First-principles data

Crystal, Symmetry, Method, Volume [Å³/atom], experiment
hexagonal Pb2RuTi6, #189, DFT (r2SCAN), 18, -
tetragonal Al3Re2Si, #99, DFT (r2SCAN), 14, -
orthorhombic Bi2PbSe4, #62, r2SCAN+rVV10, 29, -
orthorhombic KMoO6Ta, #35, DFT (r2SCAN), 13, -
Ba2Tl3Sn, P3m1, DFT (r2SCAN), 36, -
tetragonal Ga2PdSe4, #87, r2SCAN+rVV10, 23, -
orthorhombic La3Li2O6, #69, DFT (r2SCAN), 13, -
orthorhombic CI3MgNS, #31, r2SCAN+rVV10, 30, -
tetragonal AlB5O24P6, #81, r2SCAN+rVV10, 13, -
elpasolite Cs2F6LuNa, -, DFT (r2SCAN), 18, -
orthorhombic F3NbO, #69, r2SCAN+rVV10, 13, -
hexagonal F4Ge2MoSe2, #187, rev-vdW-DF2, 18, -
Mo2FeB2, P4/mbm, DFT (r2SCAN), 11, volume = 10.60 Å³/atom (diffraction)
tetragonal Bi2ClIO2, #99, r2SCAN+D4, 22, -
Heusler LuPbPd2, -, DFT (r2SCAN), 19, -
KTl3SnS3, Cc, DFT (r2SCAN), 29, -